revTPSS predicts that K3NbO8 (space group I-42m) (on the lattice of Rb3NbO8) has a mean electron effective mass of 2.82 m_e. Experimentally, NbN (Fm-3m) has a volume of 10.57 Å³/atom (diffraction). DFT (PBEsol) predicts that delta-NbN has a volume of 10.5 Å³/atom. vdW-DF-cx predicts that MgCu2-type SrAl2 (space group Fd-3m) has a computed band gap of 0.00 eV. DFT (PBEsol) predicts that ordered Cd0.8Zn0.2Te (space group R3m) has a lowest optical phonon at the zone centre (negative if imaginary) of 22.52 cm⁻¹. PBE+D3(BJ) gives MgZn2Te3 (space group P63mc) (in the unit cell of CdZn2Te3) a mean electron effective mass of 0.11 m_e. PBE+D3(BJ) predicts that BiAsSeTe2 (space group R3m) has a density of 7.231 g/cm³, a mean distance to the nearest neighbour of 2.920 Å, a lattice constant a of 4.124 Å, a lattice constant c of 28.91 Å and a mean distance from the As site to its 6 nearest neighbours of 2.853 Å. DFT (PBEsol) predicts that In2CdMnCl6 (space group R3) (in the unit cell of Ag2CdMnCl6) has a largest spin moment on one atom of 4.333 μB. PBE+D3 predicts that a 2D sheet of BiSbTe3 (biaxial in-plane strain ε = -0.75%) has an electron affinity of 3.56 eV. DFT (PBEsol) predicts that full-Heusler MnNi2Al ([001] axis strained uniaxially by -1.5%) has a net magnetic moment of 1.02 μB/atom. PET-OMat-S (machine-learned potential) gives Cd5HgSTe5 (space group Cm) a bulk modulus of 36 GPa. PET-MAD-S 1.6 (machine-learned potential) predicts that ordered GaP0.5As0.5 (space group C2) (in the unit cell of In2PAs) (remark: without LO-TO splitting) has a highest zone-center phonon frequency of 277 cm-1. DFT (PBE) predicts that ordered CsBr0.5I0.5 (space group P4/mmm) has a mean electron effective mass of 0.38 m_e.